WC run on K2TaNbO6 in Amm2, neutral O interstitial, 30-atom cell finished: computed largest gap near E_F = 1.911 eV, computed energy separation between the highest filled and lowest empty states = 1.911 eV [experiment: undoped KTa0.5Nb0.5O3 (alloy): band gap = 3.6 eV]
PBEsol run on BN in F-43m, (110) surface, 9.0 Å film finished: electron affinity χ = 4.48 eV [experiment: BN (cubic, F-43m): electron affinity = -0.3 eV]
PBE run on GaSe, 2D sheet, under +2% of biaxial strain in its plane finished: electron affinity χ = 4.07 eV
r2SCAN run on monoclinic CoIrGeSi in #4 finished: atomic volume = 12.9 Å³/atom
PBE+rVV10L run on Ge3As4 in I-43d, cubic, Ce dopant on a Ge site, 1/12 substitution (remark: doubtful: it includes the strain energy of another functional's geometry) finished: ΔE_sub = -2.22 eV
HSE06 run on rhombohedral Bi2Te3 in #166, 2D sheet, 1 layer finished: electron affinity χ = 4.25 eV [experiment: Bi2Te3 (R-3m): electron affinity = 5.2 eV]
r2SCAN run on tetragonal YB4 (100) in #127, 10.6 Å film (remark: doubtful: it includes the strain energy of another functional's geometry) finished: surface energy per unit area = 2.59 J/m^2
PBE+D3(BJ) run on orthorhombic MoWS2Te2 in #31 finished: unit cell dimension a = 3.273 angstrom, b = 5.960 angstrom, cell length c = 13.73 angstrom
GLLB-SC run on MgZnSe2, (11-20) film, about 8 Å thick ({110} on the underlying cubic axes), with Te for the outermost Se finished: computed band gap = 3.86 eV
rev-vdW-DF2 run on hexagonal graphite (C), 2D sheet, 2 layers finished: cleavage energy = 0.39 J/m^2
PW91 run on Cu3Au-type PtCu3 (111), 8.6 Å film finished: electronic density of states near the Fermi level (within about 0.2 eV) = 0.371 states/eV per atom
PBEsol run on PtFe, slab model of the (110) surface, about 8 Å thick, with Co for the outermost Fe finished: vacuum work function = 5.09 eV
r2SCAN run on Mg2Cd2SeTe3 in C2, Sb substituting for Te (site 1 of 2), 5.56% Sb finished: unit cell dimension a = 14.38 angstrom, b = 6.352 angstrom, cell length c = 6.382 angstrom, avg. dopant–NN distance (4 neighbors) = 2.814 angstrom, lattice volume change on a per-atom basis = 0.028 %
MACE-MPA-0 (machine-learned potential) run on orthorhombic AuCoGeSi (100) in #31, 5.4 Å film finished: surface energy per unit area = 0.95 J/m^2
HSE06 run on rhombohedral Al2PSb in #160 finished: computed band gap = 1.11 eV
PBE run on orthorhombic Li4C2PN3 (110) in #38, 6.0 Å film (remark: doubtful: it includes the strain energy of another functional's geometry) finished: surface energy per unit area = 0.12 J/m^2
PBEsol run on hexagonal RuMo (11-20) in #187, 6.8 Å film finished: mean distance to the closest neighbouring atom = 2.582 angstrom, height difference between the highest and lowest nuclei in the film = 5.284 angstrom, shortest interatomic distance d_min = 2.556 angstrom
PBE run on ilmenite-type LiTaO3 in R-3 finished: computed band gap = 4.53 eV [experiment: LiTaO3 (R3c): band gap = 4.8 eV (powder, UV-vis diffuse reflectance)]
optB86b-vdW run on CaCd2Sb2 in P-3m1, (10-11) surface, 14.2 Å film (remark: doubtful: it includes the strain energy of another functional's geometry) finished: surface energy per unit area = 0.69 J/m^2
PBEsol run on zincblende AlAs (110) in #216, 12.2 Å film finished: electron affinity χ = 4.36 eV [experiment: AlAs (zincblende, F-43m): electron affinity = 3.5 eV (298 K)]
PBEsol run on trigonal Cd2SnSe2Te (11-20) in #164, 8.3 Å film finished: computed band gap = 0.00 eV
PBEsol run on MoMn in Cmmm, (010) surface, 6.4 Å film (remark: doubtful) finished: surface energy per unit area = 2.92 J/m^2
WC run on chalcopyrite AlAgTe2 finished: compression modulus = 53 GPa
PBE run on tetragonal Ru2LaP2 in #139, point defect Cu_Ru, 1 in 10 (remark: doubtful: it includes the strain energy of another functional's geometry) finished: ΔE_sub = 1.48 eV